Computed values

| Formula | Space group | System | Theory | Result | lab value |
|---|---|---|---|---|---|
| AlB4NAs4 | R3m | 5 GPa | r2SCAN | a-axis lattice constant 3.326 Å; unit cell dimension c 41.65 Å; density 4.792 g/cm^3; mean distance to the closest neighbouring atom 1.957 Å; average As-site bond length (first coordination sphere) 2.042 Å | - |
| In2Zr6N | P4/mmm | -1% [110] uniaxial strain | r2SCAN | a-axis lattice constant 4.476 Å; unit cell dimension c 9.034 Å; density 7.258 g/cm^3; mean distance to the closest neighbouring atom 2.657 Å; distance from zirconium to the closest atom in its first coordination shell 2.238 Å; longest Zr bond length in the first coordination shell 3.185 Å | - |
| Sc2KBr6 | P-31m | - | r2SCAN | a-axis lattice constant 6.845 Å; unit cell dimension c 7.490 Å; density 3.324 g/cm^3; mean distance to the closest neighbouring atom 2.767 Å | - |
| AgF2H | R-3m | - | PBEsol | a-axis lattice constant 3.692 Å; unit cell dimension c 14.04 Å; density 4.412 g/cm^3; mean distance to the closest neighbouring atom 1.470 Å; distance from silver to the closest atom in its first coordination shell 2.444 Å; longest Ag bond length in the first coordination shell 2.444 Å | - |
| kotulskite (PdTe) | P63/mmc | - | PBEsol | a-axis lattice constant 4.160 Å; unit cell dimension c 5.611 Å; density 9.244 g/cm^3; mean distance to the closest neighbouring atom 2.781 Å | a = 4.152, c = 5.671 Å (NiAs-type hexagonal, powder X-ray diffraction), density = 9.18 g/cm³ (kotulskite, nickeline type) |
| VNb2TaN4 | Pmm2 | (001) plane strained biaxially by +3% | r2SCAN | a-axis lattice constant 2.996 Å; lattice parameter b 5.824 Å; unit cell dimension c 4.944 Å; density 9.116 g/cm^3; mean distance to the closest neighbouring atom 2.186 Å; distance from vanadium to the closest atom in its first coordination shell 2.174 Å | - |
| Au5Cr | Cmmm | -2.4% [010] uniaxial strain | PBEsol | a-axis lattice constant 4.123 Å; lattice parameter b 11.97 Å; unit cell dimension c 4.095 Å; density 17.04 g/cm^3; mean distance to the closest neighbouring atom 2.833 Å; distance from gold to the closest atom in its first coordination shell 2.830 Å | - |
| SnIn2Cu4 | R-3m | 3 GPa | r2SCAN | a-axis lattice constant 3.141 Å; unit cell dimension c 41.25 Å; density 8.519 g/cm^3; mean distance to the closest neighbouring atom 2.632 Å; distance from copper to the closest atom in its first coordination shell 2.428 Å; longest Cu bond length in the first coordination shell 2.725 Å | - |
| C4H6O2S2 | P-1 | - | HSE06+D3 | a-axis lattice constant 5.291 Å; lattice parameter b 5.716 Å; unit cell dimension c 10.65 Å; density 1.642 g/cm^3; mean distance to the closest neighbouring atom 1.202 Å | a = 5.291, b = 5.784, c = 10.625 Å (single crystal, 153 K, single-crystal X-ray diffraction, on the paper's own axes) |
| AlHf4C2Se | P-6m2 | - | r2SCAN | a-axis lattice constant 3.345 Å; unit cell dimension c 13.34 Å; density 10.85 g/cm^3; mean distance to the closest neighbouring atom 2.425 Å; distance from selenium to the closest atom in its first coordination shell 2.741 Å; longest Se bond length in the first coordination shell 2.741 Å | - |
| InCdSbSe | R3m | - | PBEsol | a-axis lattice constant 4.486 Å; unit cell dimension c 21.73 Å; density 5.629 g/cm^3; mean distance to the closest neighbouring atom 2.697 Å | - |
| C6H8N2O2 | P21/c | at 2 GPa | HSE06+D3 | a-axis lattice constant 3.782 Å; lattice parameter b 8.688 Å; unit cell dimension c 8.671 Å; density 1.664 g/cm^3; mean distance to the closest neighbouring atom 1.160 Å; distance from carbon to the closest atom in its first coordination shell 1.082 Å | C6H8N2O2 (P21/c): a = 3.997, b = 8.918, c = 8.925 Å (single crystal, 173 K, single-crystal X-ray diffraction, on the paper's own axes) |
| Pd6TiHf | P4/mmm | - | r2SCAN | a-axis lattice constant 3.941 Å; unit cell dimension c 15.73 Å; density 11.76 g/cm^3; mean distance to the closest neighbouring atom 2.764 Å | - |
| InHg2LiSe2S2 | P-4 | (001) plane strained biaxially by +1% | r2SCAN | a-axis lattice constant 5.974 Å; unit cell dimension c 11.72 Å; density 5.916 g/cm^3; mean distance to the closest neighbouring atom 2.516 Å; distance from indium to the closest atom in its first coordination shell 2.494 Å; longest In bond length in the first coordination shell 2.594 Å | - |
| ZrTiS4 | P2/m | - | HSE06+D3 | a-axis lattice constant 5.902 Å; lattice parameter b 3.529 Å; unit cell dimension c 6.116 Å; density 3.484 g/cm^3; mean distance to the closest neighbouring atom 2.447 Å; β (conventional cell) 90.08 deg | - |
| In3Ru2Ti3 | P-62m | - | r2SCAN | a-axis lattice constant 7.274 Å; unit cell dimension c 3.078 Å; density 8.124 g/cm^3; mean distance to the closest neighbouring atom 2.733 Å | - |
| GaNiTi | P-62m | - | r2SCAN | a-axis lattice constant 6.702 Å; unit cell dimension c 3.157 Å; density 7.151 g/cm^3; mean distance to the closest neighbouring atom 2.482 Å | a = 6.798, c = 3.167 Å (diffraction) |
| CuRuW | I4mm | (110) plane strained biaxially by -1% | r2SCAN | a-axis lattice constant 3.130 Å; unit cell dimension c 8.314 Å; density 14.21 g/cm^3; mean distance to the closest neighbouring atom 2.593 Å; distance from tungsten to the closest atom in its first coordination shell 2.594 Å; longest W bond length in the first coordination shell 3.130 Å | - |
| Sc4S3 | Cmmm | (001) plane strained biaxially by -3% | r2SCAN | a-axis lattice constant 7.023 Å; lattice parameter b 9.908 Å; unit cell dimension c 3.727 Å; density 3.535 g/cm^3; mean distance to the closest neighbouring atom 2.494 Å; distance from sulfur to the closest atom in its first coordination shell 2.477 Å | - |
| FeB-type manganese monoboride | Pnma | +1.5% [010] uniaxial strain | PBEsol | a-axis lattice constant 5.333 Å; lattice parameter b 3.007 Å; unit cell dimension c 4.058 Å; density 6.710 g/cm^3; mean distance to the closest neighbouring atom 1.976 Å; distance from boron to the closest atom in its first coordination shell 1.815 Å | MnB (Pnma): a = 5.56, b = 2.977, c = 4.145 Å (diffraction, on the paper's own axes); unstrained MnB (Pnma): density = 6.2 g/cm³ (288 K) |
| PtNiO4 | P-3m1 | -3% [0001] uniaxial strain | r2SCAN+rVV10 | a-axis lattice constant 2.971 Å; unit cell dimension c 24.39 Å; density 8.491 g/cm^3; mean distance to the closest neighbouring atom 1.958 Å; distance from platinum to the closest atom in its first coordination shell 1.999 Å; longest Pt bond length in the first coordination shell 2.000 Å | - |
| CuPdLa2O6 | R-3 | - | r2SCAN | a-axis lattice constant 5.651 Å; unit cell dimension c 13.23 Å; density 7.405 g/cm^3; mean distance to the closest neighbouring atom 2.083 Å; distance from copper to the closest atom in its first coordination shell 1.999 Å; longest Cu bond length in the first coordination shell 1.999 Å | - |
| Co3Ru4Nb | Cmm2 | 1.5 GPa | PBEsol | a-axis lattice constant 5.294 Å; lattice parameter b 8.300 Å; unit cell dimension c 4.575 Å; density 11.14 g/cm^3; mean distance to the closest neighbouring atom 2.526 Å; mean Nb-site bond distance (CN = 12) 2.634 Å | - |
| GaPu | I4/mmm | - | PBEsol | a-axis lattice constant 6.186 Å; unit cell dimension c 8.464 Å; density 12.87 g/cm^3; mean distance to the closest neighbouring atom 2.844 Å; distance from gallium to the closest atom in its first coordination shell 2.635 Å; longest Ga bond length in the first coordination shell 2.635 Å | - |